## Rh8CoNi in #10
PBEsol+SOC results
density of electronic states g(E) within roughly 0.4 eV on either side of the Fermi level: 1.381 states/eV per atom
largest on-site spin moment: 1.737 μ_B
maximum on-site orbital magnetic moment (absolute value): 0.086 μ_B

## Sn6SiO8 in F-43m
DFT-r2SCAN results
volume: 18.5 Å^3/atom
observed: Sn6SiO8 (P63mc): volume = 18.77 Å³/atom (diffraction)

## Co7Ga in #225
r²SCAN+rVV10 results
net magnetic moment μ: 1.48 μB per atom

## beta-BaZrP2O8
DFT-HSE06 results
remark: doubtful: two programs disagree under PBEsol
avg. NN distance at the Zr site (6 neighbors): 2.060 angstrom

## Ta2Au in I4/mcm
DFT-PBEsol results
c-axis resistivity–mean free path product: 12.76 10⁻¹⁶ Ω m²

## TiPdAuIn in #216, at the lattice parameters of TiPdCuIn
HISS+SOC results
calculated band gap E_g: 0.00 eV

## ZrPt2Zn in P4/mmm
BEEF-vdW results
volume: 16.9 Å^3/atom

## Sr2Ir2GaSn in P4mm
PET-OMAD-S (machine-learned potential) results
ΔE_f: -0.48 eV/atom

## PbBrI in #166, -2% (0001) biaxial strain
r²SCAN+D3(BJ) results
lowest Γ-point phonon frequency excluding acoustic modes (imaginary reported as negative): 15.34 cm^-1

## BaAl2Se4 in #97
DFT-PBEsol results
lowest Γ-point phonon frequency excluding acoustic modes (imaginary reported as negative): 34.23 cm^-1
average high-frequency dielectric constant: 5.544
average κ_L at 300 K: 2.242 W/m·K
in-plane (⊥ c) lattice thermal conductivity at 300 K: 1.240 W/m·K
c-axis κ_lat at 300 K: 4.246 W/m·K
κ_l,avg (300 K, no isotope scattering): 2.274 W/m·K

## ZrTiMo in #156
PET-OMAD-S (machine-learned potential) results
remark: without LO-TO splitting
highest-frequency Γ mode without LO–TO splitting: 200 cm^-1

## Hf2PtS4Se2 in P3m1
PET-OMat-S+D3(BJ) (machine-learned potential) results
remark: without LO-TO splitting
highest-frequency Γ mode without LO–TO splitting: 328 cm^-1